DFT results

compound & space group & case & functional & remark & result & experiment \\
\hline
As2CaZn2 & #164 & at 4 GPa & HSE06@PBE & - & calculated lowest direct bandgap 1.367 eV & - \\
ordered Cd0.5Zn0.5S & #115 & - & PBEsol & without LO-TO splitting & highest optical phonon frequency at Γ 307 cm-1 & - \\
NTiW & #160 & on the lattice of WMoN & r2SCAN & - & mean density of states in a window of roughly ±0.2 eV centred on EF 0.734 states/eV per atom; ⟨vF⟩ 3.181 10⁵ m/s; direction-averaged Drude plasma frequency 4.412 eV; in-plane Drude plasma frequency 4.083 eV; Drude plasma energy ħω_p along the c axis 5.004 eV; orientation-averaged ρλ product 9.123 10⁻¹⁶ Ω m² & - \\
ordered HgTe0.75Se0.25 & #215 & - & revTPSS & - & calculated band gap Eg 0.0 eV & - \\
alpha-germanium telluride & #160 & at 4.5 GPa & LDA & doubtful: the gap is so narrow that the bands may be crossed or inverted & calculated lowest direct bandgap 0.152 eV & - \\
dicalcium nitride & #166 & - & revPBE & - & basal-plane ρλ 22.49 10⁻¹⁶ Ω m²; c-axis resistivity scaling figure of merit (ρ0λ) 304.8 10⁻¹⁶ Ω m² & - \\
AsBGaSb & #160 & +2.4% biaxial strain in the (0001) plane & MACE-MPA-0 (machine-learned potential) & - & lowest Γ-point phonon frequency excluding acoustic modes (imaginary reported as negative) 71.72 cm-1 & - \\
ordered Zr0.5Hf0.5C & #123 & on the lattice of ZrTaC2 & PET-OMat-S (machine-learned potential) & - & stiffness matrix element C44 160.7 GPa; Poisson's ratio (Voigt–Reuss–Hill average) 0.228; vL (polycrystal) 7.280 km s⁻¹; transverse sound velocity vt of the polycrystalline aggregate 4.319 km s⁻¹; θD from elastic constants 621.6 K & - \\
B20 osmium monosilicide & - & - & PBEsol & - & calculated lowest direct bandgap 0.562 eV & band gap = 0.34 eV (direct) \\
ZnO & F-43m & - & PET-OMAD-S (machine-learned potential) & - & volume per atom 12 Å^3/atom & ZnO (P63mc): volume = 11.90 Å³/atom (293 K, diffraction) \\
δ′-Al3Li & - & - & MS2 & - & mean density of states in a window of roughly ±0.4 eV centred on EF 0.303 states/eV per atom & - \\
La3Li & #221 & - & PBE & - & volume per atom 34 Å^3/atom & - \\